First-principles data

With r2SCAN, we obtain for lutetium pyrogermanate (C2/m) a formation energy of -2.81 eV per atom.

Calculations on substitutional S on the O site (site 1 of 2) in Ir2CuO6 (P42/mnm) (1 in every 24 substituted) with HSE06 (remark: doubtful: the cells may differ in a second way, such as a distortion that only some of them made, so their differences needn't come from the stated change) yield a density of states within about 0.4 eV of the Fermi level of 0.293 states/eV per atom.

Calculations on the In3Se2S2 (110) surface (C2/m) (14.8 Å thick) with PBEsol+D3(BJ) yield a calculated smallest direct gap of 0.475 eV.

Calculations on the In3Al2P4Sb (11-20) surface (R3m) (6.2 Å thick) with r2SCAN yield a surface energy of 0.75 J/m².

Calculations on Al2SiTe (I-42d) with HSE06 yield a calculated band gap of 1.62 eV.

Calculations on the (101) surface of Al4Si (I4/m) (13.5 Å film) with TM yield a work function of 4.19 eV.

With LDA, we obtain for L12 CrPt3 (Pm-3m) a magnetic moment of 0.64 μB per atom. Experiment gives it a saturation moment per atom of 0.63 μB (spontaneous magnetization).

With r2SCAN, we obtain for a neutral Li interstitial defect in Zr3GeO8 (I-42m) (supercell size: 24 atoms) a net spin moment of the cell of 1 μB and a largest spin moment on one atom of 0.183 μB.

Calculations on Rb3AuBr2 (Immm) with HSE06 yield a volume of 43.4 Å³ per atom.

Calculations on TaNb4CN4 (I4mm) with HSE06 yield a density of states within about 0.2 eV of the Fermi level of 0.326 states/eV per atom.

Calculations on Ge5Si5C2 (P3m1) with ωB97X (remark: doubtful) yield a calculated widest gap near the Fermi level of 1.682 eV and a calculated gap between filled and empty levels of 1.682 eV.

With MACE-MPA-0 (machine-learned potential), we obtain for a neutral Si vacancy (site 3 of 3) in Si4GeSn3 (Pmm2) (32-atom cell, from the pure elements) a formation energy of 0.91 eV.